Computed values

BiNa₃O₄ [#13] / r²SCAN / B0 69 GPa
KNaN₂O₄ [#2] / PBEsol / B0 21 GPa
Al₃V₈B₆ [#65] / r²SCAN / B0 184 GPa
NbNd₃O₇ [#20] / r²SCAN / B0 137 GPa
SnHgNa₂ [#194] / r²SCAN / B0 27 GPa
Sb2O3 [Pccn] / r2SCAN+rVV10 / B0 33 GPa [experimental value: bulk modulus 40 GPa (orthorhombic beta (valentinite), powder, 300 K, synchrotron XRD in diamond anvil cell)]
Sc₄TbS₅ [#87] / r²SCAN / B0 105 GPa
NdTaO₄ (neodymium tantalate) [#15] / r²SCAN / B0 148 GPa
AlCu₁₇Ni₃Zr₁₃ [#1] / r²SCAN / B0 138 GPa
LiSnCl3 [R3c] / r2SCAN+rVV10 / B0 16 GPa
UFeB2 [Pnma] / r²SCAN / B0 152 GPa
CeNbO₄ (cerium niobate) [#15] / r²SCAN / B0 117 GPa
Tl₃BH₄Cl₂ [#156] / vdW-DF-cx / B0 18 GPa
MgBa₂F₆ [#139] / r²SCAN / B0 68 GPa
MoRh₂O₆ [#136] / r2SCAN+U / B0 261 GPa
Cu₄NaP₂ [#166] / r²SCAN / B0 73 GPa